{"formula": "trigonal HgCdSeTe", "sg": "P3m1, trigonal", "case": "+1.2% axial strain in the [1-100] direction", "xc": "r2SCAN", "elastic strain energy [meV per atom]": 0.414, "uniaxial tensile stress (negative in compression) [GPa]": 0.418}
{"formula": "tetragonal TiMoHfO9", "sg": "P4mm, tetragonal", "xc": "r2SCAN", "DOS within ~0.4 eV of E_F [states/eV per atom]": 0.381, "DOS spin polarization near E_F [%]": -90.68, "maximum local spin moment [μ_B]": 0.841}
{"formula": "orthorhombic PdSnS", "sg": "Pca21, orthorhombic", "xc": "PET-OMat-S (machine-learned potential)", "compression modulus [GPa]": 93}
{"formula": "orthorhombic BiNbO4", "sg": "Cmc21, orthorhombic", "case": "+1% axial strain in the [100] direction", "experiment": "unstrained BiNbO4 (P-1): volume = 13.55 Å³/atom (diffraction)", "xc": "PBEsol", "volume [Å³/atom]": 14}
{"formula": "YbNi2As2", "sg": "I4/mmm", "case": "-1% biaxial strain in the (100) plane", "xc": "PBEsol", "volume [Å³/atom]": 15}
{"formula": "In4SiO8", "sg": "C2/m", "xc": "r2SCAN", "electron effective mass [m_0]": 0.25}
{"formula": "rhombohedral Pb4SSe2Te", "sg": "R3m, rhombohedral", "xc": "PBEsol", "remark": "doubtful: the gap is so narrow that the bands may be inverted", "electron effective mass [m_0]": 0.11}
{"formula": "orthorhombic MoS3", "sg": "Pnma, orthorhombic", "case": "+1.2% equibiaxial strain in (001)", "xc": "non-SCC DFTB+LJ (tight binding)", "remark": "doubtful", "electron effective mass [m_0]": 2.43}
{"formula": "β-TaNO", "sg": "P21/c, monoclinic", "case": "P = 5 GPa", "xc": "PBEsol", "electron effective mass [m_0]": 0.75}
{"formula": "tetragonal VNbO5", "sg": "P4/nmm, tetragonal", "case": "+0.75% axial strain in the [100] direction", "xc": "optB88-vdW", "theoretical energy band gap [eV]": 1.3}
{"formula": "In5AlN6", "sg": "P3m1", "xc": "HSE06", "theoretical direct band gap [eV]": 0.867}
{"formula": "orthorhombic NiSi", "sg": "Pmmn, orthorhombic", "xc": "PBEsol+DMFT", "largest long-lived d-shell local moment in the paramagnetic state [μ_B]": 0.020, "maximum instantaneous local moment of a d shell [μ_B]": 0.968, "mass enhancement factor": 1.112}
{"formula": "hexagonal MoN", "sg": "P63/mmc, hexagonal", "case": "+2.4% axial strain in the [1-100] direction", "experiment": "unstrained MoN (P63mc): volume = 10.01 Å³/atom (diffraction)", "xc": "r2SCAN", "volume [Å³/atom]": 10}
{"formula": "cubic Cu4Al", "sg": "P213, cubic", "case": "+2% equibiaxial strain in (001)", "xc": "PBEsol", "mean in-plane stress (negative in compression) [GPa]": 3.075}
{"formula": "tetragonal Al2Te3", "sg": "I41md, tetragonal", "case": "+1.2% axial strain in the [110] direction", "xc": "CHGNet 0.3.0+D3(BJ) (machine-learned potential)", "volume [Å³/atom]": 32}
{"formula": "monoclinic InBiSb2S3Te3", "sg": "Pm, monoclinic", "xc": "r2SCAN+D3(BJ)", "cell parameter a [Å]": 7.022, "cell length b [Å]": 4.086, "length of lattice vector c [Å]": 10.37, "mass per unit volume [g/cm^3]": 6.041, "mean NN distance [Å]": 2.756}
{"formula": "trigonal In4Al2N5As", "sg": "P3m1, trigonal", "xc": "rev-vdW-DF2", "volume [Å³/atom]": 16}
{"formula": "orthorhombic BaCuSi2", "sg": "Cmcm, orthorhombic", "xc": "HSE06", "remark": "without LO-TO splitting", "highest Γ-point phonon frequency [cm⁻¹]": 372}
{"formula": "orthorhombic WMo3S2Te6", "sg": "Imm2, orthorhombic", "case": "+1.5% equibiaxial strain in (010)", "xc": "r2SCAN+rVV10", "volume [Å³/atom]": 25}
{"formula": "cubic AgTaO3", "xc": "BLYP", "direction-averaged hole mass m_h (harmonic mean) [m_0]": 1.666, "isotropic shear modulus μ (Hill approximation) [GPa]": 89.97, "VRH Young's modulus [GPa]": 234.1, "second-order elastic constant C11 [GPa]": 389.4, "second-order elastic constant C12 [GPa]": 99.46}
{"formula": "monoclinic K2Ti4O9", "sg": "C2/m, monoclinic", "case": "+1.2% axial strain in the [010] direction", "xc": "PBEsol", "electron effective mass [m_0]": 2.59}
{"formula": "monoclinic Bi2YInO6", "sg": "Pc, monoclinic", "case": "(001)-plane biaxial strain: +2.4%, cell clamped out of plane", "xc": "PBEsol", "electron effective mass [m_0]": 0.67}
{"formula": "orthorhombic BaNiGe2", "sg": "Cmcm, orthorhombic", "xc": "BLYP", "remark": "doubtful: it includes the strain energy of another functional's geometry", "ΔH_f [eV per atom]": -0.4}
{"formula": "tetragonal TaFeGa5", "sg": "P4/mmm, tetragonal", "xc": "PET-OMat-S (machine-learned potential)", "second-order elastic constant C44 [GPa]": 63.78, "Poisson's ratio (Hill)": 0.297, "longitudinal wave velocity of the polycrystalline aggregate [km s⁻¹]": 4.620, "transverse acoustic velocity v_T in polycrystalline form [km s⁻¹]": 2.483, "Debye temperature from elastic constants [K]": 329.3}
{"formula": "tetragonal Hf4Ag3Au5", "sg": "I4mm, tetragonal", "xc": "r2SCAN", "ΔH_f [eV per atom]": -0.3}
{"formula": "gamma′-TiNi3", "experiment": "TiNi3 (P63/mmc): formation enthalpy = -140.16 kJ/mol (298 K)", "xc": "HSE06", "remark": "doubtful: it includes the strain energy of another functional's geometry", "ΔH_f [eV per atom]": -0.4}
{"formula": "hexagonal CoPtAl6", "sg": "P-6m2, hexagonal", "xc": "MACE-MPA-0 (machine-learned potential)", "lowest zone-center optical phonon frequency (negative if imaginary) [cm⁻¹]": 67.02}
{"formula": "CsCl-type TiRu", "experiment": "volume = 14.47 Å³/atom (diffraction)", "xc": "LDA", "volume [Å³/atom]": 14}
{"formula": "tetragonal NbAs", "sg": "I41md, tetragonal", "case": "+1.12% shear, axes [001] and [110]", "xc": "PBEsol", "elastic strain energy [meV per atom]": 0.358, "shear stress [GPa]": 0.775}
{"formula": "monoclinic W5Te8", "sg": "C2/m, monoclinic", "xc": "LAK", "DOS within ~0.4 eV of E_F [states/eV per atom]": 0.462}
{"formula": "tetragonal AgZrNO", "sg": "P4/mmm, tetragonal", "case": "P = 2.5 GPa", "xc": "r2SCAN", "volume [Å³/atom]": 12}
{"formula": "trigonal Sb2Te3", "sg": "P-3m1, trigonal", "case": "+3% axial strain in the [1-100] direction", "xc": "PBEsol+D3", "theoretical direct band gap [eV]": 0.149}